First-principles data

Crystal	Space group	System	measured	Theory	Remark	Result
tetragonal As6Ba4BiLi8Sn	I-42m	-	-	GAM	-	mean atomic volume 24.7 Å³/atom
monoclinic GeO2	C2/m	+0.5% [001] uniaxial strain	unstrained GeO2 (rutile, P42/mnm): band gap 4.68 eV (10 K, optical absorption)	optB88-vdW	-	calculated E_g (direct) 3.709 eV
hexagonal B2InN3	P63/m	at 2 GPa	-	r2SCAN	-	directional harmonic mean hole mass ⟨1/m_h*⟩⁻¹ 1.590 m_0
monoclinic As2BaO6	C2/c	+0.75% [001] uniaxial strain	-	PBEsol	-	conduction-band effective mass 0.47 m_0
WZrS4	Cmm2	-	-	rSCAN	-	density of electronic states g(E) within roughly 0.2 eV on either side of the Fermi level 0.482 states/eV per atom
triclinic C28H18P6	P-1	-	-	HSE06+D3	-	mean atomic volume 12.5 Å³/atom
B2 RuV	-	-	a = 2.99 Å (diffraction)	r2SCAN	-	cell parameter a 2.990 angstrom; mass per unit volume 9.441 g/cm3; average nearest-neighbour interatomic distance 2.590 angstrom
trigonal LaMoO6Sb	P312	-	-	HSE06	doubtful: it includes the strain energy of another functional's geometry	E_f -2.20 eV atom⁻¹
orthorhombic Co2NiPt	Pmma	-	-	vdW-DF	-	density of electronic states g(E) within roughly 0.2 eV on either side of the Fermi level 1.067 states/eV per atom; spin polarization P close to the Fermi level -55.11 %; maximum local spin moment 1.702 μB
Ni2CuIn5	Imm2	at 16 GPa	-	WC	-	density of electronic states g(E) within roughly 0.2 eV on either side of the Fermi level 0.352 states/eV per atom
hexagonal C2Mn3Zn	P63/mmc	ferromagnetic (11-20) sheets with alternating magnetization	-	r2SCAN	-	calculated energy band gap 0.00 eV
Cs2Rb2Ag2PAs	Pm	-	-	r2SCAN	-	directional harmonic mean hole mass ⟨1/m_h*⟩⁻¹ 1.610 m_0
monoclinic Fe2Pd7Pt3	C2/m	-	-	PBEsol+SOC	-	net magnetization 0.74 Bohr magnetons per atom
rhombohedral HfO10TiZr3	R3m	-	-	r2SCAN	-	cell parameter a 3.567 angstrom; unit-cell parameter c 43.21 angstrom; mass per unit volume 6.905 g/cm3; average nearest-neighbour interatomic distance 2.142 angstrom
monoclinic Al2As4BIn	Cm	-	-	PBEsol	-	mean atomic volume 21.6 Å³/atom
orthorhombic Au2Ni4Pt	Cmmm	-	-	MACE-MPA-0 (machine-learned potential)	-	lowest Γ-point phonon frequency excluding acoustic modes (imaginary reported as negative) 25.41 1/cm
orthorhombic Al6NbTi	Cmmm	-	-	PET-OMAD-S (machine-learned potential)	-	mean atomic volume 15.6 Å³/atom
orthorhombic In6O8TaV	Pmm2	under biaxial strain of -1.6% in the (001) plane	-	PBEsol	doubtful: the cell isn't fully relaxed	E_strained − E_unstrained 1.960 meV per atom; mean in-plane normal stress in the tension-positive convention -1.031 GPa
cubic Ir7Sn	Fm-3m	at the lattice parameters of Pt7Sn	-	LDA	-	density of electronic states g(E) within roughly 0.2 eV on either side of the Fermi level 0.936 states/eV per atom
monoclinic CdClI	P21/m	-	-	LDA	-	bulk modulus B_0 20 GPa
Y2NiGe6	Amm2	-	-	PBEsol	doubtful: the k-mesh, or the interpolation on it, may be too coarse	density of electronic states g(E) within roughly 0.2 eV on either side of the Fermi level 0.257 states/eV per atom
MgCdZnSe3	P63mc	at 1.5 GPa	-	evGW0@r2SCAN	-	calculated E_g (direct) 2.528 eV; median optical transition energy 7.045 eV
87R-CSi	-	under biaxial strain of +2.4% in the (0001) plane	unstrained CSi (α, P63mc): band gap 3.02 eV (indirect)	HSE06	-	calculated energy band gap 2.74 eV
tetragonal AlMo5W4	P4/mmm	at the lattice parameters of Ta5W4Al	-	r2SCAN	-	density of electronic states g(E) within roughly 0.2 eV on either side of the Fermi level 0.781 states/eV per atom; arithmetic mean of the Voigt and Reuss shear moduli 85.80 GPa; VRH Young's modulus 223.9 GPa; single-crystal elastic constant C11 335.9 GPa; single-crystal elastic constant C12 114.0 GPa; single-crystal elastic constant C13 135.8 GPa